Simulation summary

Calculations on AgSbTe2 (space group P4/mmm) with r2SCAN+rVV10 yield a volume of 27.8 Å³/atom. When AgSbTe2 (P4/mmm) is measured, the volume is 27.91 Å³/atom (293 K, diffraction).
With r2SCAN, we obtain for Cu2AlSi2 (space group P4/nmm) a volume of 14.2 Å³/atom.
Calculations on the (100) ScGe3Te6 surface (space group P21/m) with r2SCAN+rVV10 yield a work function of 4.73 eV.
With r2SCAN, we obtain for TaPd5 (space group Cmmm) a redness a* less yellowness b* of 5.7.